HSE06 gives Cl substituting for O (site 2 of 3) in α-BaZrP2O8 (C2/m) (1 in 32) a cell parameter a of 8.942 Å, a b-axis length of 5.261 Å, a c-axis lattice parameter of 8.009 Å, an average distance from the impurity site to its closest neighbour of 2.087 Å and a volume change per atom of 3.123 %.
PBEsol gives KInS(0 0 1) surface (Cmcm) (9.0 Å thin film) a surface energy σ of 0.23 J/m2.
HSE06 predicts that a N substitutional on O (NO) in Ba2LaRuO6 (R-3) (on 1 of 18 sublattice sites) (remark: not the ground state) has a calculated largest spacing between adjacent energy levels near the Fermi level of 1.668 eV, a calculated energy of the lowest unoccupied state relative to the highest occupied state of 1.668 eV, a cell spin magnetic moment of 6 Bohr magnetons and a largest on-site spin moment of 2.203 Bohr magnetons.
PBEsol+DMFT predicts that Cr4AlTe8(0 0 1) surface (F-43m) (5.5 Å thin film) has a highest long-lived on-site d-electron moment in the paramagnetic (PM) phase of 3.470 Bohr magnetons and a largest unscreened (instantaneous) d-shell local moment of 3.691 Bohr magnetons.
LDA predicts that V3GaC (Cmcm) has a density of states within about 0.4 eV of the Fermi energy of 0.692 states/eV per atom.
MS-B86bl predicts that Si substituting for P in Li2SrAg2P2 (R-3m) (1 in 8) (remark: doubtful: it includes the strain energy of another functional's geometry) has a substitutional energy of 1.29 eV.
r²SCAN predicts that TaNi4Cu (F-43m) has a cell parameter a of 6.553 Å.
SG4 gives Sr substituting for Ba in BaSbAs (P21/m) (1 in 8) a density of states within about 0.4 eV of the Fermi energy of 0.338 states/eV per atom.
r²SCAN gives a neutral vacancy on the Pd sublattice (VPd) (site 2 of 5) in ZrPd14In (P4/mmm) (32-atom supercell, referenced to the pure elements) a formation energy of 1.11 eV.
r2SCAN+SOC predicts that Cs2HfCl4Br2 (C2/m) (remark: doubtful: it includes the strain energy of another functional's geometry) has a formation enthalpy of -2.22 eV/atom.
HISS gives Hf3ZrIn3(0001) surface (P63/m) (7.5 Å thin film) (remark: doubtful: it includes the strain energy of another functional's geometry) a surface energy σ of 1.42 J/m2.
AM05 gives ZrMn6Ge6 (P6/mmm) a density of states within about 0.4 eV of the Fermi energy of 0.613 states/eV per atom, a spin polarization near the Fermi level of 6.49 % and a largest on-site spin moment of 1.965 Bohr magnetons. Experimentally, ZrMn6Ge6 (P6/mmm) has an ordered moment of 2.15 μB (for Mn, 2 K, neutron powder diffraction).
PBEsol predicts that KAgF6 (R-3m) has a static k value of 6.2.
HSE06 gives Mg4La2PtAg (Amm2) a density of states within about 0.4 eV of the Fermi energy of 0.486 states/eV per atom.
HSE06 predicts that IrPTe(0 0 1) surface (P213) (12.0 Å thin film) has a calculated energy band gap of 0.86 eV.
PBEsol predicts that a Ge substitutional on Si (GeSi) in ZrCoSi (Pnma) (Ge doping level: 25%) has a density of states within about 0.4 eV of the Fermi energy of 0.712 states/eV per atom.
HSE06 gives a neutral vacancy on the Si sublattice (VSi) in SnGeSi2O8 (P-4) (supercell of 48 atoms) a calculated energy of the lowest unoccupied state relative to the highest occupied state of 2.290 eV, a cell spin magnetic moment of 4 Bohr magnetons and a largest on-site spin moment of 0.960 Bohr magnetons.
HSE06 gives NiPtTe10 (C2/m) (remark: doubtful: it includes the strain energy of another functional's geometry) a formation energy referenced to the P2/m phases of PtTe5 and NiTe5 of 3.717 meV per atom.
SCAN+rVV10 gives Mo2STe3 (Pmn21) a formation enthalpy of -0.43 eV/atom.
HISS predicts that Sc4RuPd2Zn (C2/m) has a calculated energy band gap of 0.00 eV.
PET-OMat-S (machine-learned potential) predicts that a neutral vacancy on the N sublattice (VN) in Ti6NO (R-3) (32-atom supercell, referenced to the pure elements) has a formation energy of 4.04 eV.
PBEsol gives Co substituting for Ni in MgNi2P2 (I4/mmm) (1 in 10) a substitutional energy of -0.08 eV.
HSE06 predicts that ScZr9In2 (P4/mmm) has a density of states within about 0.4 eV of the Fermi energy of 0.836 states/eV per atom.
r2SCAN+rVV10 gives I substituting for Se in Pb3S2Se (C2/c) (1 in 6) (remark: doubtful) a substitutional energy of 0.32 eV.